Calculated properties

| Compound | Space group | System | Functional | Cell volume per atom [Å^3/atom] | lab value |
|---|---|---|---|---|---|
| ordered PtGe0.5Si0.5 | P21/m, #11 | - | SevenNet-0 (machine-learned potential) | 16 | - |
| ZrO2 | P42/nmc | +2% uniaxial strain along [110] | MACE-MPA-0 (machine-learned potential) | 12 | unstrained ZrO2 (P42/nmc): volume 11.13 Å³/atom (diffraction) |